{"formula": "Hf4Mo3Mn5", "sg": "#187", "xc": "DFT (PBEsol)", "ΔEf [eV per atom]": -0.2}
{"formula": "Mn9FeZnAl4B10", "sg": "#38", "xc": "DFT (PBEsol)", "modulus of rigidity [GPa]": 159, "Young's modulus [GPa]": 391}
{"formula": "Fe6AlSi", "sg": "P4/mmm", "xc": "r2SCAN meta-GGA", "spin-spiral energy gain over the lowest collinear state [meV per magnetic atom]": 0.0, "portion of the energy cost of twisting the magnetic order offset by frustrated couplings [%]": 35, "deviation from collinearity of the nearest mutually rotated spins in the spin spiral [deg]": 0.00, "spin-spiral twist rate q [° per nm]": 0}
{"formula": "AuGeN", "sg": "#160", "xc": "r2SCAN meta-GGA", "cell volume per atom [Å3/atom]": 15}
{"formula": "Ba2AgTaO5", "sg": "#65", "xc": "r2SCAN meta-GGA", "net magnetization [μB per atom]": 0.0}
{"formula": "K4CaAl2H12", "sg": "#166", "xc": "r2SCAN meta-GGA", "mass density [g/cm³]": 1.70, "decomposition energy ΔEd (compound minus competing phases) [meV/atom]": 37, "cohesion energy [eV per atom]": 2.48}
{"formula": "MgFe3Ni3P4", "sg": "P-6m2", "xc": "r2SCAN meta-GGA", "mass density [g/cm³]": 6.24, "decomposition energy ΔEd (compound minus competing phases) [meV/atom]": 16, "cohesion energy [eV per atom]": 4.42, "density of states at the Fermi level [per eV per atom]": 0.57}
{"formula": "TiMnRu2", "sg": "#225", "case": "double counting: fixed, bands: pbesol, kelvin: 600", "xc": "PBEsol+DMFT at 600 K with a fixed double counting, paramagnetic", "paramagnetic DMFT band gap [eV]": 0.0, "DMFT local moment m_loc on long timescales [μ_B]": 3.36, "instantaneous on-site magnetic moment m_inst (DMFT) [μ_B]": 3.59}
{"formula": "Mo5Si2", "sg": "#139", "xc": "r2SCAN meta-GGA", "mass density [g/cm³]": 8.67, "decomposition energy ΔEd (compound minus competing phases) [meV/atom]": 140, "cohesion energy [eV per atom]": 5.56, "density of states at the Fermi level [per eV per atom]": 0.39}
{"formula": "Tl4SiO4", "sg": "#88", "xc": "r2SCAN meta-GGA", "net magnetization [μB per atom]": 0.0}
{"formula": "MgAl2S4", "sg": "#227", "xc": "HSE06 hybrid DFT", "calculated lowest direct bandgap [eV]": 3.53, "measured": "MgAl2S4 (Pnma): band gap = 4.33 eV (single crystal, 13 K, optical absorption)"}
{"formula": "MoAgSi2", "sg": "#129", "case": "NSP calculation", "xc": "r2SCAN meta-GGA", "cell volume per atom [Å3/atom]": 15}
{"formula": "AuF4", "sg": "#43", "xc": "r²SCAN+rVV10", "modulus of rigidity [GPa]": 12, "Young's modulus [GPa]": 33}
{"formula": "WRe2C2", "sg": "#194", "case": "(10-10) facet", "xc": "r2SCAN meta-GGA", "work function Φ [eV]": 5.1}
{"formula": "Hf3P2S3", "sg": "C2/m", "xc": "r²SCAN+rVV10", "cell volume per atom [Å3/atom]": 18}
{"formula": "Hf3N4", "sg": "#62", "xc": "r2SCAN meta-GGA", "cell volume per atom [Å3/atom]": 13, "measured": "Hf3N4 (I-43d): volume = 10.75 Å³/atom (diffraction)"}